TiCoNi2Al2 [Cmmm, no. 65] by DFT-HSE06 (remark: doubtful: it includes the strain energy of another functional's geometry) -> formation energy -0.52 eV/atom
Zn2TiO4 [P4322, no. 95] by DFT-r2SCAN -> formation energy -2.36 eV/atom; vs measured: formation enthalpy = -1649.8 kJ/mol (tetragonal, 298 K)
SrScAgTe3 [Cmcm, no. 63] by DFT-r2SCAN -> formation energy -1.28 eV/atom
D019 MoCo3 by DFT-PBEsol -> formation energy -0.10 eV/atom; vs measured: formation enthalpy = -21.2 kJ/mol (298 K, solid-electrolyte emf data)
KNaTl2Cl8 [I-4, no. 82] by AM05 (remark: doubtful: it includes the strain energy of another functional's geometry) -> formation energy -1.06 eV/atom
Ba2Mg5Ag5 [Pmmm, no. 47] by WC -> formation energy -0.25 eV/atom
NiCO5 [P1, no. 1] by rVV10 (remark: doubtful: the run may have ended in a false, metastable or unconverged electronic or spin state) -> formation energy -0.80 eV/atom
Ta4GaGeC2 [P-6m2, no. 187] by DFT-PBEsol -> formation energy -0.57 eV/atom
V2Sn [I4/mmm, no. 139] by DFT-PBEsol -> formation energy -0.12 eV/atom
La2Au2Al [P4/mbm, no. 127] by optB88-vdW (remark: doubtful: it includes the strain energy of another functional's geometry) -> formation energy -0.73 eV/atom
BaRuPtO6 [P312] by DFT-HSE06 (remark: doubtful: it includes the strain energy of another functional's geometry) -> formation energy -1.19 eV/atom
BaAg2SiSe4 [I-42m, no. 121] by DFT (LDA) -> formation energy -0.76 eV/atom
FeAs4 [C2/m, no. 12] by rev-vdW-DF2 (remark: doubtful: it includes the strain energy of another functional's geometry) -> formation energy -0.11 eV/atom
NaAg2TlSe2 [P-3m1] by DFT-HSE06 -> formation energy -0.50 eV/atom
PtCoGe [P3m1, no. 156] by DFT-PBEsol -> formation energy -0.21 eV/atom
Cd3Hg2Se3S2 [Cm, no. 8] by DFT-HSE06 -> formation energy -0.55 eV/atom